compound	space group	case	theory	remark	result	measured
SiV	Amm2	uniaxial [001] strain of +1%, laterally clamped	DFT-r2SCAN	-	D(E) averaged from about 0.2 eV below to about 0.2 eV above EF 0.511 states/eV per atom; average vF 4.685 10⁵ m/s	-
W2MoS3Se3	-	sheet, +1.2% uniaxial strain in its plane, at right angles to a shortest lattice vector	DFT-r2SCAN	-	length of lattice vector a 3.244 Å; cell length b 17.07 Å; average distance from each atom to its closest neighbor 2.449 Å; geometric thickness (center to center of the outermost atoms) 3.389 Å; min. Se–1NN distance 2.528 Å; maximum first-shell Se–neighbour separation r_max 2.557 Å	-
zinc-blende InAs	F-43m	-1% uniaxial strain along [111]	DFT-r2SCAN	without LO-TO splitting	highest phonon wavenumber at q = 0 (without LO–TO splitting) 213 cm^-1	unstrained InAs (F-43m): highest zone-centre phonon 217 cm⁻¹ (at room temperature, by Raman scattering)
ordered Ba₀.₅Sr₀.₅ZrO₃	P4/mmm	-	RPBE	doubtful: it includes the strain energy of another functional's geometry	ΔEf -3.08 eV atom⁻¹	-
VReS4	-	sheet, +1.5% uniaxial strain along a shortest lattice vector	optB88-vdW	-	strain energy per atom 2.469 meV/atom; uniaxial stress as force per unit width (positive for tension) 1.826 N/m	-
ordered CsAl₀.₅Ga₀.₅S₂	C2	under biaxial strain of -1.2% in the (001) plane	MS2	-	direction-averaged hole mass mh (harmonic mean) 2.125 m_0; strain energy per atom 1.430 meV/atom; avg. in-plane stress (+ = tension) -0.376 GPa	-
GaIn₆P₇	R3m	-	GFN1-xTB (tight binding)	-	min. optical phonon freq. at Γ (imag. as negative) 28.16 cm^-1	-
AuLaSb₂	P4/nmm	-	DFT (LDA)	doubtful: it includes the strain energy of another functional's geometry	ΔEf -0.82 eV atom⁻¹	-
NaAlO2	Fd-3m	-	DFT-HSE06	-	theoretical lowest direct bandgap 2.869 eV	-
L12 MnPt3	Pm-3m	-	WC	-	D(E) averaged from about 0.2 eV below to about 0.2 eV above EF 0.828 states/eV per atom; spin polarization near the Fermi level 28.34 %; largest on-site spin moment 3.607 μB	ordered moment 3.6 μB (for Mn)
LiNiSi2	Cmcm	-	DFT-PBEsol	-	D(E) averaged from about 0.2 eV below to about 0.2 eV above EF 0.396 states/eV per atom	-
SnWSe4	P2/m	-	LDA (VWN)	-	D(E) averaged from about 0.2 eV below to about 0.2 eV above EF 0.390 states/eV per atom	-